SrZrPbO₅ in P1̄ | r2SCAN | calculated minimum direct band gap: 1.684 eV
LaAlSeS in Pm, ε_biax = -1.6% in the (001) plane | HISS | calculated minimum direct band gap: 1.663 eV | E_strain: 5.107 meV per atom | mean in-plane normal stress in the tension-positive convention: -2.182 GPa
rutile PbO₂, ε_biax = +0.5% in the (110) plane | HSE06 | calculated minimum direct band gap: 0.399 eV | E_strain: 0.894 meV per atom | mean in-plane normal stress in the tension-positive convention: 2.042 GPa
InGa6As5Sb2 in Imm2, at 1.5 GPa | HSE06 | calculated minimum direct band gap: 0.686 eV
Li2In2Se3Te in C2 | DD-PBE0 | calculated minimum direct band gap: 2.553 eV
wolframite InTaO4 in P2/c | B3PW91 | calculated minimum direct band gap: 5.706 eV
wurtzite BN, [11̄00]–[112̄0] shear strain: +3.38% | HISS | calculated minimum direct band gap: 10.62 eV | E_strain: 9.231 meV per atom | shear stress τ: 15.17 GPa [measured: BN (hexagonal (layered), P63/mmc): smallest direct gap 6.42 eV (film, 300 K, photocurrent excitation spectroscopy)]
SnGeO₄ in Cmmm, ε_biax = +3% in the (001) plane | B1WC | calculated minimum direct band gap: 2.301 eV